Ag1 C12 [P6/mmm, #191] by vdW-DF-cx (remark: doubtful: it relaxed to a cell whose proportions differ from the given one's by over 8%) -> lowest zone-center optical phonon frequency (negative if imaginary) -33.53 cm-1
Cd2 Mn1 Te4 Zn1 [Cm, #8], ε_[100] = +1%, uniaxial by DFT-PBE -> volume per atom 34 Å³ per atom
ordered Ba0.5Sr0.5O [R-3m, #166] by WC (remark: doubtful) -> hole conductivity effective mass (directional harmonic mean) 1.118 m_0
Mn1 O3 Sr1 [P6_3/mmc, #194], FM state by DFT-PBE -> unit cell dimension a 5.482 angstrom, c 4.883 angstrom, calculated density 4.980 g/cc, average nearest-neighbor distance 2.076 angstrom
Cd5 Hg1 S5 Se1 [P3m1, #156] by Stillinger-Weber (force field) -> bulk modulus K 61 GPa
Ge4 S1 Se2 Te1 [Pm, #6], (001) biaxial strain, ε = -1% by HSE06@PBE -> computed Eg 0.8 eV
ordered Ge0.75Si0.25O2 [C2/m, #12], ε_[001] = +2%, uniaxial by LAK -> hole conductivity effective mass (directional harmonic mean) 1.374 m_0, strain energy 2.616 meV per atom, axial stress under uniaxial loading (tensile positive) 5.205 GPa
Cr1 N2 Ti1 [P4/mmm, #123], same cell size and shape as CrZrN2 by DFT-PBE -> second-order elastic constant C12 -4.12 GPa, second-order elastic constant C13 63.37 GPa, second-order elastic constant C33 241.8 GPa, second-order elastic constant C44 122.3 GPa, largest single-site spin moment (m_max) 2.791 μ_B, Hill-averaged Poisson ratio 0.164
C1 Si1 [Pmma, #51] by DFT-PBEsol -> calculated density 3.123 g/cc, average nearest-neighbor distance 1.751 angstrom, unit cell dimension a 2.560 angstrom, b-axis lattice constant 3.395 angstrom, c 4.907 angstrom, mean bond length between the C site and its 4 nearest neighbours 1.751 angstrom; vs expt.: C1 Si1 (4H, P63mc): density = 3.2 g/cm³
ordered Ga0.5In0.5N [R3m, #160] by PET-OMat-S (machine-learned potential) -> E_form -0.2 eV/atom
TaSbSe5 [P2/m] by DFT-PBEsol -> volume per atom 27 Å³ per atom
laurite (RuS2) by SevenNet-l3i5 (machine-learned potential) -> volume per atom 15 Å³ per atom; vs expt.: volume = 14.72 Å³/atom (diffraction)
Pb2SiGe3 [P3m1] by DFT (r2SCAN) -> volume per atom 27 Å³ per atom
Hf1 Mo1 Si8 Ti2 [Pm, #6] by SCAN -> computed Eg 0.0 eV
ordered Al0.75Ga0.25As [R3m, #160] by PBE+D3(BJ) -> computed Eg 1.0 eV; vs expt.: Al0.75Ga0.25As (alloy, F-43m): band gap = 2.0 eV (300 K, indirect, Schottky barrier photoresponse)
Bi1 Sb3 Se1 Te5 [Cm, #8] by PBE+D3(BJ) (remark: doubtful: the gap is so narrow that the bands may be crossed or inverted) -> computed Eg^dir 0.150 eV